With HSE06, we obtain for the (110) surface of B2PAs (space group I-42d) (9.8 Å film) a calculated direct band gap of 1.963 eV. With HSE06, we obtain for Cd1 In1 Li1 Se3 (010) (space group Cm) (10.5-Å-thick slab) a calculated direct band gap of 2.544 eV. With HSE06+D3, we obtain for Bi2 I2 S1 Se1 (space group Pm) a calculated direct band gap of 2.331 eV and a reciprocal of the direction-averaged inverse hole effective mass of 1.366 m0. With PBEsol, we obtain for As1 Se3 Tl3 (11-20) (space group R3m) (9.8-Å-thick slab) a calculated direct band gap of 1.058 eV. When bulk As1 Se3 Tl3 (R3m) is measured, the band gap is 1.3 eV. Calculations on PdTl2Br2Cl4 (space group I4/mmm) with r2SCAN yield a calculated direct band gap of 0.849 eV. Calculations on Au1 Rb1 Se1 (space group Cmcm) with HSE06 yield a calculated direct band gap of 2.866 eV. With r2SCAN, we obtain for Lu1 O2 Rb1 (space group P63/mmc) a calculated direct band gap of 4.093 eV. With HSE06+D3, we obtain for a two-dimensional (2D) nanosheet of Ga1 In1 S1 Te1 (space group P-3m1) (3 layers thick) a calculated direct band gap of 0.618 eV. Calculations on Ga1 In1 S2 (010) (space group P21/m) (9.2-Å-thick slab) with HSE06 yield a calculated direct band gap of 2.208 eV. With sX-LDA, we obtain for the (10-10) surface of ZnSnF6 (space group R-3) (7.6 Å film) a calculated direct band gap of 4.331 eV. With HSE06@PBE, we obtain for the (110) surface of anatase-type ZrO2 (space group I41/amd) (4.2 Å film) a calculated direct band gap of 4.707 eV. As measured, bulk ZrO2 (monoclinic, P21/c) has a smallest direct gap of 5.3 eV (electron energy loss spectroscopy). With HSE06, we obtain for Ag1 Se2 Y1 (100) (space group P-421m) (9.9-Å-thick slab) a calculated direct band gap of 2.389 eV. Calculations on H1 K1 Pd1 (100) (space group Cmcm) (13.6-Å-thick slab) with vdW-DF2 yield a calculated direct band gap of 0.365 eV. With HISS, we obtain for I1 Na2 O6 Sc1 (11-20) (space group R-3) (11.0-Å-thick slab) a calculated direct band gap of 3.079 eV. Calculations on the (110) surface of Rb2PdCl3I (space group Amm2) (4.1 Å film) with sX-LDA yield a calculated direct band gap of 2.820 eV. Calculations on the (010) surface of Ga3AlSeTe5 (space group Cm) (6.2 Å film) with HSE06 yield a calculated direct band gap of 1.991 eV.